Simulation summary

* Ba2Ir2RhAuB4 in C222: DFT-LDA volume per atom 16.9 Å³/atom
* NbRhAl2 in P4/mmm: DFT (PBEsol) volume per atom 14.7 Å³/atom
* Ga4Al2As3P3 in P3m1: HSE06 hybrid DFT me* 0.20 m_e
* In2Sb2S3Se3 in R3m, ε_biax = +2% in the (0001) plane: TASK theoretical minimum direct band gap 1.543 eV
* Mg2Hg2ZnTe5 in R3m: HLE17 hole effective mass (harmonic mean over directions) 0.224 m_e
* Tl2Li3I5 in C2/m: DFT-LDA (remark: doubtful: this method may have relaxed the cell to another structure than the given one) volume per atom 30.4 Å³/atom
* CaF2-type platinum dialuminide, +2.4% axial strain in the [111] direction: MS1 volume per atom 17.3 Å³/atom [expt.: unstrained PtAl2 (Fm-3m): volume 17.20 Å³/atom (diffraction)]
* AgGeSb in P213: r2SCAN meta-GGA (remark: doubtful) density of states within about 0.4 eV of the Fermi energy 0.488 states/eV per atom
* A15 Mo3Pt in Pm-3n: r2SCAN meta-GGA density of states within about 0.4 eV of the Fermi energy 0.929 states/eV per atom, Voigt–Reuss–Hill shear modulus 90.91 GPa, polycrystalline Young's modulus (Hill) 246.6 GPa, stiffness matrix element C11 520.4 GPa, stiffness matrix element C12 168.2 GPa, stiffness matrix element C44 56.44 GPa
* Rh3Ga in Fmmm: DFT (PBEsol) density of states within about 0.4 eV of the Fermi energy 0.875 states/eV per atom, largest normal-mode wavenumber at the simulation cell's Brillouin-zone center 257.2 cm⁻¹
* corundum-type Mn2O3 in R-3c: DFT (PBEsol) (remark: doubtful) volume per atom 8.8 Å³/atom [expt.: Mn2O3 (Ia-3): volume 10.48 Å³/atom (diffraction)]
* Ca2AgAlTe4 in I-42m: r2SCANh theoretical electronic band gap 2.52 eV